{"formula": "YMgSn2", "sg": "I-42m", "xc": "r²SCAN", "average volume per atom [Å³/atom]": 25.0}
{"formula": "BaMg(CO3)2", "sg": "R-3c", "xc": "r²SCAN", "average volume per atom [Å³/atom]": 12.2, "measured": "BaMg(CO3)2 (R32): volume 12.21 Å³/atom (diffraction)"}
{"formula": "Ac(OH)2I", "sg": "P21/m, no. 11", "xc": "r²SCAN+rVV10", "average volume per atom [Å³/atom]": 16.7}
{"formula": "MoCr2Si", "sg": "P42/mmc, no. 131", "xc": "r²SCAN", "average volume per atom [Å³/atom]": 13.0}
{"formula": "Rb3DyBi2Te6", "sg": "C2/m", "xc": "r²SCAN+rVV10", "average volume per atom [Å³/atom]": 37.8}
{"formula": "NiRh18Zn10B8", "sg": "P4/mbm, no. 127", "xc": "r²SCAN", "average volume per atom [Å³/atom]": 12.1, "measured": "volume 12.07 Å³/atom (diffraction)"}
{"formula": "MnFe3B4", "sg": "Pmm2, no. 25", "xc": "r²SCAN", "average volume per atom [Å³/atom]": 8.2}
{"formula": "dolomite-type MgCd(CO3)2", "sg": "R-3, no. 148", "xc": "r²SCAN", "average volume per atom [Å³/atom]": 10.3, "measured": "volume 10.30 Å³/atom (diffraction)"}
{"formula": "YbMn2", "sg": "Ama2, no. 40", "xc": "r²SCAN", "average volume per atom [Å³/atom]": 20.2}
{"formula": "GdPaO4", "sg": "R-3m, no. 166", "xc": "r²SCAN", "average volume per atom [Å³/atom]": 13.3}
{"formula": "Na2AuAsI6", "sg": "R3, no. 146", "xc": "r²SCAN+rVV10", "average volume per atom [Å³/atom]": 35.3}
{"formula": "Ni2Mn3Ti(PO4)6", "sg": "P1, no. 1", "xc": "r²SCAN+U", "average volume per atom [Å³/atom]": 11.8}
{"formula": "BaSrCuS3", "sg": "Cmcm, no. 63", "xc": "r²SCAN+rVV10", "average volume per atom [Å³/atom]": 25.1}
{"formula": "TlAg2PtBr8", "sg": "P-1, no. 2", "xc": "r²SCAN+rVV10", "average volume per atom [Å³/atom]": 28.3}
{"formula": "Nb3WMo4", "sg": "P4/mmm", "xc": "r²SCAN", "average volume per atom [Å³/atom]": 16.4}
{"formula": "BaMgGa", "sg": "P-62m, no. 189", "xc": "r²SCAN", "average volume per atom [Å³/atom]": 30.4}
{"formula": "SrLaAgSe3", "sg": "Pnma, no. 62", "xc": "r²SCAN+rVV10", "average volume per atom [Å³/atom]": 27.8}
{"formula": "CsMnMoCl6", "sg": "P312", "xc": "r²SCAN+U+rVV10", "average volume per atom [Å³/atom]": 31.4}
{"formula": "Rb3Ce2CrS6", "sg": "C2/m, no. 12", "xc": "r²SCAN+rVV10", "average volume per atom [Å³/atom]": 26.9}
{"formula": "CsRb2Ca2Br7", "sg": "I4/mmm, no. 139", "xc": "r²SCAN+rVV10", "average volume per atom [Å³/atom]": 37.2}
{"formula": "MgZr4In", "sg": "Cmmm, no. 65", "xc": "r²SCAN", "average volume per atom [Å³/atom]": 22.6}
{"formula": "In5Bi2", "sg": "C2/m, no. 12", "xc": "r²SCAN+rVV10", "average volume per atom [Å³/atom]": 28.2}
{"formula": "K2HAsO4·6H2O", "sg": "Cc", "xc": "r²SCAN", "average volume per atom [Å³/atom]": 10.4}
{"formula": "FeMo2S4", "sg": "C2/c", "xc": "r²SCAN", "average volume per atom [Å³/atom]": 16.5, "measured": "FeMo2S4 (Cc): volume 16.37 Å³/atom (diffraction)"}
{"formula": "Ag4In3", "sg": "I4/mmm, no. 139", "xc": "r²SCAN", "average volume per atom [Å³/atom]": 20.0}
{"formula": "Cs2LaNpSe4", "sg": "P-3m1, no. 164", "xc": "r²SCAN+rVV10", "average volume per atom [Å³/atom]": 34.8}
{"formula": "CsLiHg2Br6", "sg": "R-3, no. 148", "xc": "r²SCAN+rVV10", "average volume per atom [Å³/atom]": 35.7}
{"formula": "Ca2MnIr4Si3", "sg": "P-4m2, no. 115", "xc": "r²SCAN", "average volume per atom [Å³/atom]": 16.9}
{"formula": "Pt2SnGe2", "sg": "C2/m, no. 12", "xc": "r²SCAN", "average volume per atom [Å³/atom]": 19.0}
{"formula": "TiCoIn5", "sg": "P4/mmm, no. 123", "xc": "r²SCAN", "average volume per atom [Å³/atom]": 20.4}
{"formula": "Y9Mg5Pt4", "sg": "P4/mmm", "xc": "r²SCAN", "average volume per atom [Å³/atom]": 25.4}
{"formula": "TiFeNi14", "sg": "P4/mmm, no. 123", "xc": "r²SCAN", "average volume per atom [Å³/atom]": 10.8}